Simulation summary

When triclinic Bi16GeO19(SO3)7 (space group No. 1) is calculated with HSE06, the formation energy from the elements is -1.2 eV/atom. We ran the study of a defect (r2SCAN, along one configuration coordinate) on Mo substituting for Cu (Mo(Cu)) in monoclinic Cu2HgGeTeS3 (space group No. 8) and found that its defect luminescence FWHM at 300 K is 0.22 eV and its Huang–Rhys parameter S of the defect center is 9.7. When tetragonal KNa2BN2 (space group No. 139) is calculated with r²SCAN, the formation energy from the elements is -0.7 eV/atom. When orthorhombic YTi2O5 (space group No. 31) is calculated with r2SCAN+U, the modulus of rigidity is 51 GPa and the E is 131 GPa. When rhombohedral YZr4N5 (space group No. 166) is calculated with r²SCAN, the ρ is 6.97 g/cm^3, the decomposition energy (negative if stable) is 15 meV/atom, the cohesive energy is 7.03 eV/atom and the density of states at the Fermi energy is 0.28 per eV per atom. We ran r²SCAN on the (001) surface of monoclinic Tb2Ta2C3 (space group No. 12) and found that its r2SCAN E_ads(NH3, molecular) is -0.92 eV. When the (010) surface of orthorhombic Ca7Bi3O2 (space group No. 65) is calculated with r2SCAN+rVV10, the surface energy per unit area is 0.3 J m-2. When tetragonal In2SbTe (space group No. 141) is calculated with r2SCAN+rVV10, the magnetic moment is 0.0 μ_B/atom. We ran r2SCAN+rVV10 on a neutral Cd vacancy (V(Cd)) in orthorhombic ordered CdTe0.25Se0.75 (space group No. 25) (Cd-rich) and found that its E_form is 2.8 eV. We ran r2SCAN+U on orthorhombic TmMn2O5 (space group No. 55) (remark: 4f moments left out) and found that its magnetic moment is 0.0 μ_B/atom. We ran r2SCAN+rVV10 on rhombohedral ZnSb2Te4 (space group No. 166) and found that its V/N is 30 Å³ per atom. When rhombohedral Sn2Ge4Te7 (space group No. 166) is calculated with HSE06, the calculated bandgap energy is 0.0 eV. When rhombohedral BaC2O2N2 (space group No. 167) is calculated with HSE06, the calculated minimum direct energy gap is 6.05 eV and the calculated energy gap including spin-orbit interaction is 6.00 eV. When cubic SmGa (space group No. 225) (no spin) is calculated with r²SCAN, the ρ is 6.63 g/cm^3 and the density of states at the Fermi energy is 1.874 per eV per atom. When monoclinic Ba3Sc2TiO8 (space group No. 12) (no spin) is calculated with r²SCAN, the formation energy from the elements is -3.4 eV/atom. When tetragonal BiScSe (space group No. 129) is calculated with r2SCAN+rVV10, the V/N is 25 Å³ per atom. When K4P2O7 (space group P63/mmc) is calculated with HSE06, the formation energy from the elements is -2.3 eV/atom. When K4P2O7 (phase not stated) is measured, the formation enthalpy is -3202 kJ/mol. We ran r²SCAN on cubic V7Ge (space group No. 200) and found that its ρ is 6.69 g/cm^3, its decomposition energy (negative if stable) is -13 meV/atom, its cohesive energy is 4.78 eV/atom and its density of states at the Fermi energy is 0.88 per eV per atom. When Ba4Zn (space group I4/mmm) is calculated with r²SCAN, the largest site-resolved magnetic moment is 0.13 μ_B, the saturation magnetic polarisation Js is 0.00 T, the magnitude of the spin polarisation of the Fermi-level density of states is 0.00 % and the energy advantage of parallel spin alignment over the best alternative arrangement is -7 meV per magnetic atom. When rhombohedral InSb2Te4 (space group No. 166) is calculated with r2SCAN+rVV10, the V/N is 32 Å³ per atom. We ran r2SCAN+rVV10 on orthorhombic MgSiN2 (space group No. 33) and found that its B0 is 188 GPa. As measured, MgSiN2 (Pna21) has a bulk modulus of 184 GPa (powder). We ran r²SCAN on monoclinic La2Sn2SiO9 (space group No. 12) and found that its self-trapped hole (STH) binding energy is 0.99 eV and its self-trapped hole level depth is 2.48 eV. We ran r²SCAN on tetragonal Sc4Co3Ru (space group No. 123) and found that its V/N is 16 Å³ per atom. When the (110) surface of cubic Gd3SnO (space group No. 221) is calculated with r2SCAN+rVV10, the surface energy per unit area is 1.2 J m-2.